Calculated properties

| Crystal | Space group | System | Method | VBM depth below vacuum [eV] | experimental value |
|---|---|---|---|---|---|
| PbHfS3 | Pnma | (010) surface, 7.6 Å film | PBE | 6.25 | - |
| zinc telluride (ZnTe) | - | (110) face, 8.7 Å film | WC | 5.26 | ionisation energy 5.76 eV ((110) face) |
| MgZn4S5 | R3m | (11-20) surface, 5.8 Å film | PBE | 6.17 | - |
| chalcopyrite LiInTe2 | I-42d | (110) surface, 6.9 Å film | rev-vdW-DF2 | 5.62 | - |
| rutile HfO2 | P42/mnm | (001) surface, 9.6 Å film | r2SCAN | 6.27 | - |
| Ga2NAs | C2/m | (110) surface, 3.4 Å film | PBEsol | 4.62 | - |
| monoclinic ordered Ga0.25Al0.75P0.25Sb0.75(010) surface | No. 8 | 8.5 Å film | HSE06 | 5.36 | - |
| trigonal Al4N3P(11-20) surface | No. 156 | 8.2 Å film | PBE+D3(BJ) | 4.47 | - |
| gallium(III) selenide (Ga2Se3) | - | film, in (010) orientation,, about 12 Å thick | PBE0@PBE | 6.42 | - |
| orthorhombic Zn2NCl(010) surface | No. 33 | 10.9 Å film | PBE | 6.27 | - |
| monoclinic ScYO3(100) surface | No. 12 | 17.5 Å film | PBEsol | 5.98 | - |
| monoclinic ordered In0.5Ga0.5Se | No. 6 | ultrathin sheet, 1 layer | r2SCAN+D4 | 6.21 | - |
| orthorhombic Bi2Se3 | Pnma | sheet, 2 layers | r2SCAN+D3(BJ) | 5.50 | - |
| orthorhombic ordered HgSe0.4Te0.6(100) surface | No. 44 | 6.9 Å film | revPBE+D3 | 4.94 | - |
| tetragonal Li2ClF(110) surface | No. 123 | 21.2 Å film | LDA | 7.59 | - |
| indium antimonide (InSb) | - | film, in (110) orientation,, about 9 Å thick, with As for the outermost Sb | HSE06 | 5.10 | - |